DFT results

NbSiC2 (P6_3mc) was studied in PET-OMat-S (machine-learned potential), where its incompressibility equals 186 GPa.

ordered In0.5Al0.25Ga0.25As0.75Sb0.25 (Amm2) (Amm2-ordered, unlike-pair fraction 100%) was studied in PET-MAD-S 1.6 (machine-learned potential), where its incompressibility equals 56 GPa.

TlCuSSe (Pmm2) was studied in DFT-PBEsol, where its incompressibility equals 62 GPa.

LiCNi3 (Pm-3m) was studied in DFT-PBE, where its incompressibility equals 164 GPa.

TiTaGeSi3 (C222) was studied in PET-OMat-S (machine-learned potential), where its incompressibility equals 152 GPa.

ordered W0.5Mo0.5N (P3m1) was studied in revPBE, where its incompressibility equals 275 GPa.

Within SevenNet-l3i5 (machine-learned potential), Al3NSb2 (I-4m2) (remark: doubtful: it relaxed to a cell whose proportions differ from the given one's by over 8%) is found to have an incompressibility of 65 GPa.

hcp Co (P63/mmc) was studied in DFT-PBEsol, where its incompressibility equals 244 GPa. In the lab, Co (P63/mmc) shows a bulk modulus of 191 GPa.

Within DFT-PBEsol, Cs2Te3 (Cmc2_1) is found to have an incompressibility of 15 GPa.

Within MACE-MPA-0 (machine-learned potential), ScTaO4 (scandium tantalate) (P2_1) is found to have an incompressibility of 203 GPa.

Within optB86b-vdW, CoMn (Pm-3m) is found to have an incompressibility of 211 GPa.

Within DFT-PBEsol, Hg6S5Se (P3m1) is found to have an incompressibility of 58 GPa.

Within SevenNet-0 (machine-learned potential), Hf4WC5 (R-3m) is found to have an incompressibility of 270 GPa.

Within MACE-MPA-0 (machine-learned potential), K2Ca2AsBi (P4mm) is found to have an incompressibility of 23 GPa.

Within PET-OMat-S (machine-learned potential), MnWAl2 (P4/mmm) is found to have an incompressibility of 137 GPa.

CdRbSb (P4/nmm) was studied in vdW-DF-cx, where its incompressibility equals 25 GPa.

wurtzite AlP (P63mc) was studied in GFN1-xTB (tight binding), where its incompressibility equals 69 GPa. Experimentally, AlP (F-43m) has a bulk modulus of 95 GPa.

Within AM05, NaBr (sodium bromide) (P6_3/mmc) (initialized in the P-62m phase) is found to have an incompressibility of 18 GPa. In experiments on NaBr (NaCl structure, Fm-3m), the bulk modulus is 19.9 GPa (298 K, adiabatic).

Within DFT-PBE, GaIn2PAs2 (P3m1) is found to have an incompressibility of 54 GPa.

CuAg2Ni3 (P3m1) was studied in EAM (force field), where its incompressibility equals 117 GPa.

KTlAl2H8 (Cmmm) was studied in DFT-PBEsol, where its incompressibility equals 33 GPa.

TiBi2ScO6 (R3) was studied in PET-OMat-S (machine-learned potential), where its incompressibility equals 112 GPa.

InSbSe2Te (R3m) was studied in SevenNet-l3i5+D3(BJ) (machine-learned potential), where its incompressibility equals 32 GPa.

Within DFT (r2SCAN), Sn3Hf3N8 (P-6) is found to have an incompressibility of 128 GPa.

Within PET-OMat-S (machine-learned potential), Tl4Au6S5 (P31m) is found to have an incompressibility of 9 GPa.

Within SevenNet-l3i5 (machine-learned potential), VMnSr2O6 (P4/mmm) is found to have an incompressibility of 133 GPa.

Within PET-OMAD-S (machine-learned potential), scheelite-type lead tungstate (I4_1/a) is found to have an incompressibility of 70 GPa. Experiment gives it a bulk modulus of 64 GPa (scheelite type, high-pressure unit-cell compression).

Within SevenNet-0 (machine-learned potential), PtNi2Si6 (P-3m1) is found to have an incompressibility of 157 GPa.

ordered Sc0.5In0.5N (P3m1) was studied in DFT-PBE, where its incompressibility equals 125 GPa.

Ti6Hf2CN3 (C2/m) was studied in PET-MAD-S 1.6 (machine-learned potential), where its incompressibility equals 182 GPa.

ordered PbSe0.75S0.25 (Pm-3m) was studied in optB88-vdW, where its incompressibility equals 51 GPa.

Sn2Pt (Fm-3m) (using the PtGa2 cell parameters) was studied in DFT-PBE, where its incompressibility equals 301 GPa.